AlPt8 in I4/mmm, -2% uniaxial strain along [001]
functional: r²SCAN
volume per atom: 15.0 Å3/atom

MoSb3W in Cm, at 4 GPa
functional: PET-OMat-S (machine-learned potential)
volume per atom: 20.8 Å3/atom

IrLa8RuZn6 in Cmmm, at 2 GPa
functional: r²SCAN
volume per atom: 24.5 Å3/atom

LaAl2Si2 in P-3m1
functional: BEEF-vdW
ΔEf: -0.40 eV/atom

CGd2N2O2 in P-3m1, +1.5% biaxial strain in the (0001) plane, other dimensions held
functional: GGA-PBEsol
harmonic mean of the directional hole effective masses: 2.682 mₑ
largest local spin magnetic moment μ_spin: 6.859 μ_B
strain energy per atom: 5.179 meV per atom
mean biaxial stress (tension positive): 3.748 GPa

C2H6N10O2 in P-1
functional: r2SCAN+D3(BJ)
remark: doubtful: two programs disagree under rVV10
electron effective mass: 4.51 mₑ

Re5Sc in C2/m
functional: GGA-PBEsol
B0: 297 GPa

WPd7 in I4/mmm, at 6 GPa
functional: GGA-PBEsol
near-Fermi-level density of states (DOS, window half-width ≈ 0.2 eV): 0.715 states/eV per atom

Al2GaHf3Ir2Pd in Amm2
functional: r²SCAN
near-Fermi-level density of states (DOS, window half-width ≈ 0.2 eV): 0.396 states/eV per atom

Ge3Sn8C in P3m1
functional: WC
near-Fermi-level density of states (DOS, window half-width ≈ 0.4 eV): 0.183 states/eV per atom

In2PdRh in P4/mmm, started as P4/mmm (form 2)
functional: GGA-PBEsol
near-Fermi-level density of states (DOS, window half-width ≈ 0.2 eV): 0.499 states/eV per atom
Fermi-surface average of vF: 5.049 10⁵ m/s
Hill shear modulus: 36.99 GPa
polycrystalline Young's modulus (Hill): 102.8 GPa
stiffness matrix element C11: 180.9 GPa
stiffness matrix element C12: 136.7 GPa

VC in P-6m2
functional: HLE17
near-Fermi-level density of states (DOS, window half-width ≈ 0.2 eV): 0.309 states/eV per atom
Fermi-surface average of vF: 3.784 10⁵ m/s
spin polarization near the Fermi level: 39.49 %
largest local spin magnetic moment μ_spin: 1.127 μ_B

TiNi2Pd in P4/mmm
functional: mBEEF
near-Fermi-level density of states (DOS, window half-width ≈ 0.2 eV): 0.411 states/eV per atom
Fermi-surface average of vF: 2.148 10⁵ m/s

C2H6Hg in P21/c, at 2 GPa
functional: HLE17
harmonic mean of the directional hole effective masses: 1.996 mₑ

CoCu2I4 in Fmm2, +2.25% biaxial strain in the (001) plane
functional: DFT-LDA
computed energy band gap: 0.20 eV

Lu6O12Te in R-3, on the lattice of Bi6TeO12
functional: MS2
harmonic mean of the directional hole effective masses: 4.093 mₑ

TiSi in Cmmm
functional: r²SCAN
volume per atom: 14.4 Å3/atom

La3Te4 in I-43d
functional: OFR2
near-Fermi-level density of states (DOS, window half-width ≈ 0.4 eV): 0.837 states/eV per atom

AlFe2Ti in P4/mmm, -1.5% biaxial strain in the (100) plane
functional: GGA-PBEsol
length of lattice vector c: 5.633 Å
theoretical density: 6.587 g/cm³
average nearest-neighbour interatomic distance: 2.480 Å
minimum distance from Fe to its nearest neighbors: 2.478 Å
distance from iron to the furthest atom in its first coordination sphere: 2.486 Å
εzz (z normal to the (100) plane): 1.236 %

BaPbZr2O6 in Pmm2
functional: GGA-PBEsol
ΔEf: -2.99 eV/atom

Fe3Ge in Pm-3m, spins parallel
functional: optB86b-vdW+SOC
net magnetic moment μ: 1.55 μB/atom
lab value: Fe3Ge (Pm-3m): net moment = 1.65 μB/atom (by magnetisation measurements)

AsNaTl in C2/m
functional: r2SCAN+D3(BJ)
near-Fermi-level density of states (DOS, window half-width ≈ 0.2 eV): 0.336 states/eV per atom

Ag3InPd3Sb in Imm2, -2.4% biaxial strain in the (010) plane
functional: PET-OMat-S (machine-learned potential)
volume per atom: 17.6 Å3/atom

hcp elemental cadmium, at 4.5 GPa
functional: WC
remark: doubtful: the k-mesh, or the interpolation on it, may be too coarse
volume per atom: 19.6 Å3/atom
lab value: Cd (P63/mmc) at ambient pressure: volume = 21.59 Å³/atom (diffraction)